{"formula": "SnBr2I2", "sg": "C2/c", "xc": "r²SCAN+D3(BJ)", "formation energy from the elements [eV per atom]": -0.85}
{"formula": "RbUO3Cl", "sg": "P21/m", "xc": "revTPSS", "remark": "doubtful: it includes the strain energy of another functional's geometry", "formation energy from the elements [eV per atom]": -2.64}
{"formula": "Sr2RuZrO6", "sg": "P4/mmm", "xc": "DFT-PBEsol", "density of states within about 0.2 eV of the Fermi energy [states/eV per atom]": 0.352, "spin polarization near EF [%]": -4.62}
{"formula": "SbSO", "sg": "I4/mmm", "xc": "DFT (r2SCAN)", "density of states within about 0.2 eV of the Fermi energy [states/eV per atom]": 0.060}
{"formula": "Be2Zn5S7", "sg": "R3m", "case": "biaxially strained by +3% in the (0001) plane, cell otherwise fixed", "xc": "DFT (r2SCAN)", "theoretical band gap Eg [eV]": 2.93}
{"formula": "CoPt3", "sg": "Pmmn", "xc": "SevenNet-l3i5 (machine-learned potential)", "lowest optical phonon frequency at Γ (imaginary shown as negative) [1/cm]": 70.43}
{"formula": "AlBiS", "sg": "Cmc21", "case": "(001)-plane biaxial strain: -1%", "xc": "hybrid DFT (HSE06)", "theoretical band gap Eg [eV]": 0.00}
{"formula": "Mo2Se3Te", "sg": "R3m", "measured": "Mo2Se3Te (alloy, P63/mmc): optical gap = 1.42 eV (1 layer, photoluminescence peak)", "xc": "rVV10", "theoretical minimum direct band gap [eV]": 0.934}
{"formula": "HfTa2AlC4", "sg": "P1", "case": "P1 order with 58% unlike pairs", "xc": "optB88-vdW", "theoretical band gap Eg [eV]": 0.00}
{"formula": "CoNi5", "sg": "P-62m", "xc": "MEAM (force field)", "shear modulus (VRH average) [GPa]": 93.36, "VRH Young's modulus [GPa]": 241.2, "elastic stiffness coefficient c11 [GPa]": 334.3, "elastic stiffness coefficient c12 [GPa]": 145.5, "elastic stiffness coefficient c13 [GPa]": 103.2, "elastic stiffness coefficient c33 [GPa]": 365.8}
{"formula": "HgCoS2", "sg": "R-3m", "xc": "DFT (r2SCAN)", "theoretical band gap Eg [eV]": 0.00}
{"formula": "Ni4In3Sn2Sb", "sg": "P3m1", "xc": "DFT (r2SCAN)", "density of states within about 0.2 eV of the Fermi energy [states/eV per atom]": 0.372}